First-principles data

A 2D sheet of GaInSSe (biaxial in-plane strain ε = +0.75%) was studied in DFT-PBE, where its E_strain equals 0.607 meV per atom and its mean in-plane stress (σ_xx + σ_yy)/2 (negative in compression) equals 0.555 N/m.

Within WC, Fe4GaAlB4 in Cmmm (remark: doubtful: it includes the strain energy of another functional's geometry) is found to have a formation energy of -0.4 eV atom⁻¹.

Within DFT-PBEsol, PbBaF4 in R-3m is found to have a calculated E_g^dir of 4.843 eV.

AlInGa2O6 in Cm was studied in MACE-MPA-0 (machine-learned potential) (remark: without LO-TO splitting), where its maximum zone-center phonon frequency (no LO-TO splitting) equals 754 cm^-1.

Mn2Cu3Na8O10 in Cm was studied in PBE+U, where its highest spin moment of any atom equals 3.800 μB.

Within revPBE+D3(BJ), a 2D sheet of boron phosphide is found to have a calculated band-gap energy of 0.9 eV.

TaYBr7Cl in P1 ((100) biaxial strain, ε = +1.2%) was studied in DFT-HSE06, where its calculated band-gap energy equals 2.4 eV.

BeNaSb in P63/mmc ((0001) biaxial strain, ε = -1.6%) was studied in GW (G0W0 from PBE), where its calculated E_g^dir equals 2.126 eV.

Within DFT-r2SCAN, Ga2Co in P4/mmm (remark: doubtful: it includes the strain energy of another functional's geometry) is found to have a formation energy of -0.2 eV atom⁻¹.

Within r²SCAN+rVV10, In3GaSe2S2 in P3m1 (-1% biaxial strain in the (0001) plane) is found to have a volume of 26 Å3/atom.

Sr2InNbS6 in Pmm2 was studied in DFT-PBEsol, where its formation energy equals -1.2 eV atom⁻¹.

Sn2CS in P63/mmc was studied in optB86b-vdW (remark: doubtful: it includes the strain energy of another functional's geometry), where its formation energy equals 0.4 eV atom⁻¹.

Within GFN1-xTB (tight binding), HfGeSi4N8 in I-4 is found to have a calculated band-gap energy of 2.2 eV.

Ga2IrLi in Fm-3m (ε_biax = +3% in the (001) plane, all other strains zero) was studied in rSCAN, where its calculated band-gap energy equals 0.0 eV. Measurements on unstrained Ga2IrLi (Fm-3m) find a band gap of 0 eV (a metal, no gap).

Within DFT-PBE, Sn2Al2MnRe in P-4m2 is found to have an electronic DOS in a window of about ±0.2 eV centered on the Fermi energy of 0.341 states/eV per atom, a spin polarisation near the Fermi level of -31.87 % and a highest spin moment of any atom of 2.666 μB.

Within PET-OMat-S (machine-learned potential), Mg8S5Se3 in P3m1 is found to have a formation energy of -1.3 eV atom⁻¹.

Within revPBE, hafnium silicate in Cmmm (remark: without LO-TO splitting) is found to have a maximum zone-center phonon frequency (no LO-TO splitting) of 824 cm^-1. As measured, HfSiO4 (I41/amd) has a highest zone-centre phonon of 1018 cm⁻¹ (Raman spectroscopy).

Within optB88-vdW, Hf2SnPbO6 in P4/mmm (remark: doubtful) is found to have a CBM effective mass of 0.27 m_0.

InSc3YN5 in Cm was studied in DFT-r2SCAN, where its CBM effective mass equals 0.39 m_0.

NbHfN2 in C2/m was studied in DFT-PBEsol, where its electronic DOS in a window of about ±0.2 eV centered on the Fermi energy equals 0.242 states/eV per atom.

Within DFT-r2SCAN, low quartz (silica) is found to have a formation energy of -3.0 eV atom⁻¹. As measured, SiO2 (P3221) has a formation enthalpy of -910.94 kJ/mol (alpha, 298 K).

HgPbSeTe in R3m was studied in PET-OMAD-S (machine-learned potential), where its volume equals 28 Å3/atom.

Pb6S3SeTe2 in C2/m was studied in DFT-r2SCAN (remark: doubtful), where its CBM effective mass equals 0.16 m_0.

Within DFT-PBE, tetragonal strontium hafnate in I4/mcm ((001) biaxial strain, ε = -2.4%) is found to have a volume of 13 Å3/atom.

Within DFT-PBEsol, Nb4HfC5 in R-3m (remark: doubtful) is found to have an electronic DOS in a window of about ±0.2 eV centered on the Fermi energy of 0.282 states/eV per atom.

Within PBE+U, OsCo3Gd2Ge4 in P-4m2 is found to have a formation energy of -0.5 eV atom⁻¹.

Ga3Co in P42/mnm (uniaxially strained by -1% along [100]) was studied in DFT-PBE, where its volume equals 16 Å3/atom. In experiments on unstrained Ga3Co (P42/mnm), the volume is 15.64 Å³/atom (diffraction).

Zn2SSe in P-4m2 was studied in DFT (LDA), where its volume equals 20 Å3/atom.

Within PET-OMat-S (machine-learned potential), Pd3Pt3Fe2 in P4mm ((001) biaxial strain, ε = +2.4%) is found to have an E_strain of 10.06 meV per atom and an average of the two in-plane principal stresses (tension taken as positive) of 4.333 GPa.

AlGaHgO4 in R3m (shear strain of +1.5% between the [11-20] and [0001] directions) was studied in DFT (LDA) (remark: doubtful: the cells may differ in a second way, such as a distortion that only some of them made, so their differences needn't come from the stated change), where its calculated E_g^dir equals 0.832 eV.

Within DFT-PBE, Nb3Cr2N5 in P-6m2 (remark: doubtful: it includes the strain energy of another functional's geometry) is found to have a formation energy of -1.0 eV atom⁻¹.

Within rev-vdW-DF2, MoWSeSTe2 in P3m1 ((0001) biaxial strain, ε = +4.5%) is found to have an average of the two in-plane principal stresses (tension taken as positive) of 7.383 GPa.